First-principles data

ordered Ga0.75Al0.25N in P3m1, #156 (+1.6% strain along [0001], no Poisson relaxation) was studied in r2SCAN meta-GGA, where its calculated direct gap E_g,dir equals 2.549 eV. In experiments on Ga0.75Al0.25N (alloy, P63mc), the band gap is 3.95 eV (film, 106 nm, 300 K, spectroscopic ellipsometry).

Within SCAN+rVV10, Ga3B3N4As2 in Amm2, #38 is found to have a mean density of states in a window of roughly ±0.4 eV centred on E_F of 0.158 states/eV per atom.